## Ga3AlAs3P [Amm2]
r2SCAN results
density: 4.613 g/cm^3
average distance from each atom to its closest neighbor: 2.411 angstrom
length of lattice vector a: 3.973 angstrom
unit-cell edge length b: 7.942 angstrom
unit-cell parameter c: 11.22 angstrom
average distance from the P site to its 4 nearest neighbors: 2.396 angstrom

## GaAl2As3 [P3m1], +0.8% uniaxial strain along [1-100]
PBEsol results
remark: doubtful
direction-averaged optical dielectric constant: 11.05
polarization-averaged long-wavelength refractive index: 3.325

## Zr3NbTi4Si8 [Pmm2], -0.8% biaxial strain in the (001) plane
PBE results
density of states N(E) averaged over approximately E_F ± 0.4 eV: 0.582 states/eV per atom
strain energy E_s: 1.639 meV/atom
average in-plane stress (σ_xx + σ_yy)/2 (tensile > 0): -2.005 GPa

## GeSnI4, two-dimensional crystal
PBE results
EA: 3.96 eV

## cubic rubidium cadmium fluoride [Pm-3m]
GW (G₀W₀@PBE) results
calculated electronic band gap: 6.20 eV

## chalcopyrite zinc germanium arsenide, +1% uniaxial strain along [001]
PBE+D3(BJ) results
strain energy E_s: 0.458 meV/atom
uniaxial normal stress (compression negative): 0.704 GPa

## SnSiC2 [P3m1], +2.4% biaxial strain in the (0001) plane
r2SCAN results
hole conductivity effective mass (directional harmonic mean): 0.427 mₑ

## ScRh3Co3P4 [Pm]
PBEsol results
formation energy: -0.90 eV atom⁻¹

## AgMoO3 [Pm-3m]
PBEsol results
formation energy: -1.42 eV atom⁻¹

## InHF2 [P4/mmm], -1.6% biaxial strain in the (001) plane
PET-OMAD-S+D3(BJ) (machine-learned potential) results
volume: 15.7 Å³ per atom

## BiPO4 (bismuth phosphate) [Cmcm], +1.5% biaxial strain in the (010) plane
LDA results
calculated electronic band gap: 3.70 eV
experimental value: BiPO4 (P21/c): optical gap 3.8 eV (from a Tauc plot for an indirect gap, at an unstated temperature, by diffuse reflectance, on a powder)

## wurtzite indium nitride [P63mc], -4.5% biaxial strain in the (10-10) plane
GFN1-xTB (tight binding) results
strain energy E_s: 28.87 meV/atom
average in-plane stress (σ_xx + σ_yy)/2 (tensile > 0): -6.036 GPa

## MoPO5 [P4/n]
vdW-DF-cx results
remark: doubtful
average electron effective mass: 1.26 mₑ

## MnCr2O4 (manganese chromite) [C2/m]
PBEsol results
density: 5.117 g/cm^3
average distance from each atom to its closest neighbor: 1.972 angstrom
length of lattice vector a: 10.87 angstrom
unit-cell edge length b: 2.949 angstrom
unit-cell parameter c: 5.024 angstrom
cell angle beta (conventional cell): 116.1 degrees
experimental value: MnCr2O4 (spinel, Fd-3m): density 4.952 g/cm³ (X-ray)

## VWO5 [I4mm], on the lattice of ZrWO5
PBEsol results
density of states N(E) averaged over approximately E_F ± 0.2 eV: 0.419 states/eV per atom

## GaS (gallium(II) sulfide) [R-3m]
PET-MAD-S 1.6+D3(BJ) (machine-learned potential) results
volume: 21.4 Å³ per atom
experimental value: GaS (P63/mmc): volume 21.57 Å³/atom (diffraction)